Computed values

GGA-PBEsol gives elpasolite Cs2LiYCl6 (Fm-3m) (remark: doubtful) a direction-averaged hole mass m<sub>h</sub> (harmonic mean) of 1.656 m_e. In the lab, unstrained BaTiO3 (phase not stated) shows a band gap of 3.41 eV (polycrystal, thermal gap extrapolated to 0 K from high-temperature redox enthalpies, high-temperature equilibrium conductivity). r2SCANh gives rhombohedral BaTiO<sub>3</sub> ((0001) biaxial strain, ε = -2.4%) a calculated band gap E<sub>g</sub> of 3.56 eV. When Si0.5Ge0.5 (diamond-type random alloy, Fd-3m) is measured, the highest zone-centre phonon is 490 cm⁻¹ (film, 300 K, Raman scattering). PET-MAD-S 1.6 (machine-learned potential) gives zinc-blende SiGe ((110) biaxial strain, ε = +1.6%) (remark: without LO-TO splitting) a highest-frequency Γ mode without LO–TO splitting of 405 cm⁻¹. HSE06@PBE gives a 2D form of In<sub>2</sub>GaSe<sub>3</sub> (uniaxial strain of +1% parallel to the shortest primitive vector) a calculated minimum direct band gap of 2.469 eV. GGA-PBEsol gives Y<sub>2</sub>ScInN<sub>4</sub> (R3m, no. 160) a direction-averaged hole mass m<sub>h</sub> (harmonic mean) of 0.424 m_e. LDA predicts that Ba<sub>2</sub>GeTe<sub>3</sub> (P-3m1, no. 164) has a calculated minimum direct band gap of 0.552 eV. LDA predicts that GaPO<sub>4</sub> (I-4, no. 82) (uniaxially strained by +3.6% along [110], zero transverse strain) has a strain energy of 2.273 meV/atom and a uniaxial stress (+ tensile, − compressive) of 1.503 GPa. LDA predicts that LuScO<sub>2</sub>Br<sub>2</sub> (P4mm, no. 99) (remark: doubtful: it includes the strain energy of another functional's geometry) has a formation enthalpy of -3.16 eV per atom. r²SCAN gives BaPbNb<sub>2</sub>O<sub>6</sub> (P4/mmm, no. 123) a density of states N(E) averaged over approximately E<sub>F</sub> ± 0.2 eV of 0.297 states/eV per atom. GGA-PBEsol predicts that Ag3Cu2NiSn2 (Pmm2) (-1.5% biaxial strain in the (010) plane, other dimensions held) has a density of states N(E) averaged over approximately E<sub>F</sub> ± 0.2 eV of 0.333 states/eV per atom and a mean in-plane stress (negative in compression) of -4.439 GPa. GGA-PBE gives Zn<sub>3</sub>Ag<sub>5</sub> (Pm, no. 6) (at the lattice parameters of Au<sub>3</sub>Ag<sub>5</sub>) a calculated band gap E<sub>g</sub> of 0.00 eV. PBE0@PBE predicts that LuGaO<sub>3</sub> (P6<sub>3</sub>/mmc, no. 194) (uniaxially strained by -3.6% along [1-100]) has a calculated minimum direct band gap of 5.582 eV.